DFT results

Crystal; Space group; System; Theory; Remark; Result; measured
tetragonal Zr2AuZn; P4/mmm, No. 123; -; LDA; -; "density of electronic states g(E) within roughly 0.2 eV on either side of the Fermi level 0.944 states/eV per atom; average band velocity magnitude at EF 3.623 10⁵ m/s"; -
orthorhombic ZnGaSn; Fmmm, No. 69; -; r2SCAN; -; calculated band-gap energy 0.00 eV; -
orthorhombic Ca2ThS4; Cmmm, No. 65; -; PBEsol; without LO-TO splitting; highest phonon wavenumber at q = 0 (without LO–TO splitting) 281 1/cm; -
greenockite (CdS); -; uniaxial strain ε = +1% along [1-100]; r2SCAN; -; "a-axis length 4.194 Å; lattice constant c 6.756 Å; crystallographic density Dx 4.697 g/cm3; mean NN distance 2.549 Å; shortest Cd–X distance (X in the first shell) 2.549 Å; first-shell Cd bond distance (max.) 2.554 Å"; unstrained CdS (P63mc): a = 4.136, c = 6.714 Å, density = 4.84 g/cm³ (300 K)